First-principles data

Ba2La2CuAgO8 (space group Amm2)
functional: vdW-DF-C09
remark: doubtful: it includes the strain energy of another functional's geometry
formation energy per atom: -2.4 eV per atom

Y4Zn2SnSiN8 (space group Cm)
functional: GGA-PBEsol
remark: doubtful: the cell and its end members may not have kept one structure
formation energy referenced to the Pm phases of Y2ZnSnN4 and Y2ZnSiN4: -2.777 meV/atom

Ba8AuIn2(001) (space group C2/m), 7.6 Å film
functional: r²SCAN
calculated band gap Eg: 0.0 eV

La2AgBi (space group P4/mmm), neutral V(Bi) defect, 32-atom cell
functional: r2SCAN+SOC
density of states within about 0.4 eV of the Fermi energy: 0.946 states/eV per atom

InSb3S6 (space group Cmc21), nanosheet, 2 layers
functional: r2SCAN+D3(BJ)
E_vac − E_CBM: 4.4 eV

CaZnSbH (space group R-3m)
functional: TM
calculated band gap Eg: 0.6 eV

Fe2AlGe (space group Pm-3m)
functional: GGA-PBEsol
density of states within about 0.4 eV of the Fermi energy: 0.915 states/eV per atom

IrBr3 (space group C2/m)
functional: r2SCAN+rVV10
density: 6.851 g/cm³
average nearest-neighbor distance ⟨dNN⟩: 2.490 angstrom
unit cell dimension a: 6.350 angstrom
cell parameter along the b axis: 11.00 angstrom
length of lattice vector c: 6.318 angstrom
conventional-cell β: 108.4 °
measured: density = 6.82 g/cm³ (monoclinic, 298 K), a = 6.3, b = 10.98, c = 6.34 Å (X-ray diffraction, on the paper's own axes)

ilmenite-type NaMnCl3(10-11), 16.2 Å film
functional: HSE
calculated band gap Eg: 4.9 eV

Hf2Ni(100) (space group I4/mcm), 9.5 Å film
functional: PET-OMat-S (machine-learned potential)
surface energy per unit area: 1.8 J m⁻²

In2GaAl3As6 (space group P1), Tl(Al) defect (site 2 of 3), 1 in 12
functional: DFT-LDA
remark: doubtful: it includes the strain energy of another functional's geometry
substitution energy: 1.4 eV

Ca3VN3(001) (space group Cmcm), 12.5 Å film
functional: HISS
E_vac − E_CBM: 2.2 eV